Calculated properties

Experiment gives undoped TiO2 (phase not stated) a band gap of 3.03 eV (0 K, direct). Ca_{Ti} in ramsdellite TiO₂ (Pnma, orthorhombic) (25% Ca) was studied in LDA, where its theoretical largest energy gap near the Fermi level equals 1.499 eV and its theoretical energy gap between occupied and unoccupied states equals 0.560 eV.

Zr_{V} (next to 3 F and 3 O) in V₄O₃F₅ (Imm2, orthorhombic) (1 in 12) was studied in HISS (remark: doubtful: the cells may be in different spin or electronic states, so their differences needn't come from the stated change), where its theoretical largest energy gap near the Fermi level equals 1.869 eV, its theoretical energy gap between occupied and unoccupied states equals 1.869 eV and its highest spin magnetic moment among all atomic sites equals 2.402 μB.

Neutral P_{Cd} in Li₄CdP₂ (R3̄m, rhombohedral) (28-atom cell) was studied in HSE03, where its theoretical largest energy gap near the Fermi level equals 0.439 eV, its theoretical energy gap between occupied and unoccupied states equals 0.439 eV, its total spin moment per cell equals 0.998 μB and its highest spin magnetic moment among all atomic sites equals 0.162 μB.

Within HSE, Mn_{Ga} in hexagonal YGaO₃ (P6₃cm, hexagonal) (1 in 6) is found to have a theoretical largest energy gap near the Fermi level of 3.595 eV, a theoretical energy gap between occupied and unoccupied states of 3.595 eV, a total spin moment per cell of 4 μB and a highest spin magnetic moment among all atomic sites of 3.434 μB.

Within GGA-PBEsol, La3SbO3 (C2/m) is found to have a theoretical largest energy gap near the Fermi level of 0.684 eV and a theoretical energy gap between occupied and unoccupied states of 0.684 eV.

Experimentally, undoped GaN (P63mc) has a band gap of 3.4 eV (bulk). Within GGA-PBEsol, Al_{Ga} in rocksalt GaN (1 in 27) is found to have a theoretical largest energy gap near the Fermi level of 0.629 eV and a theoretical energy gap between occupied and unoccupied states of 0.629 eV.

Ca_{Mg} (5-fold site) in Mg₃BN₃ (P4/mmm, tetragonal) (1 in 24) was studied in HSE, where its theoretical largest energy gap near the Fermi level equals 1.423 eV and its theoretical energy gap between occupied and unoccupied states equals 1.423 eV.

Within mBEEF, O_{P} in Ba₂MgP₂ (Ibam, orthorhombic) (1 in 12) is found to have a theoretical largest energy gap near the Fermi level of 1.276 eV and a theoretical energy gap between occupied and unoccupied states of 0.000 eV.

Within GGA-PBEsol, neutral V_{Se} (7-fold site) in Cs₂SrPb₂Se₄ (C2/m, monoclinic) (27-atom cell) is found to have a theoretical largest energy gap near the Fermi level of 0.731 eV and a theoretical energy gap between occupied and unoccupied states of 0.381 eV.

Within SCAN0, Mg₂AuGaSe₄ (I4̄2m, tetragonal) is found to have a theoretical largest energy gap near the Fermi level of 2.671 eV and a theoretical energy gap between occupied and unoccupied states of 2.671 eV.

Se_{Te} in Bi₂O₂Te (I4/mmm, tetragonal) (1 in 5) was studied in r²SCANh, where its theoretical largest energy gap near the Fermi level equals 0.676 eV and its theoretical energy gap between occupied and unoccupied states equals 0.676 eV.

In the lab, BaMoO4 (I41/a) shows an optical gap of 4.5 eV (scheelite, powder, ball-milled 5 h at 500 rpm, crystallite size 24 nm, UV-Vis absorption). Within HISS, scheelite-type BaMoO₄ is found to have a theoretical largest energy gap near the Fermi level of 6.472 eV and a theoretical energy gap between occupied and unoccupied states of 6.472 eV.

As_{C} in RbC₂O₂ (P1̄, triclinic) (1 in 12) was studied in LDA, where its theoretical largest energy gap near the Fermi level equals 1.973 eV and its theoretical energy gap between occupied and unoccupied states equals 0.309 eV.

A neutral O interstitial in Li3LuBr6 (C2) (50-atom cell) was studied in HISS, where its theoretical largest energy gap near the Fermi level equals 4.952 eV and its theoretical energy gap between occupied and unoccupied states equals 4.952 eV.

In the lab, undoped SrB4O7 (orthorhombic Pmn21) shows an optical gap of 10.33 eV (optical absorption edge). Zinc replacing boron (site 2 of 2) in SrB4O7 (No. 31) (1 in 16) was studied in DD-r²SCANH, where its theoretical largest energy gap near the Fermi level equals 6.451 eV, its theoretical energy gap between occupied and unoccupied states equals 3.740 eV, its total spin moment per cell equals 1 μB and its highest spin magnetic moment among all atomic sites equals 0.403 μB.

Within HSE, neutral V_{Ga} (site 1 of 3) in Ga₃AlN₃P (Pm, monoclinic) (32-atom cell) (remark: doubtful: the moment doesn't fit the electron count, so bands are partly filled on this k-mesh) is found to have a theoretical largest energy gap near the Fermi level of 0.401 eV, a theoretical energy gap between occupied and unoccupied states of 0.000 eV, a total spin moment per cell of 0.500 μB and a highest spin magnetic moment among all atomic sites of 0.175 μB.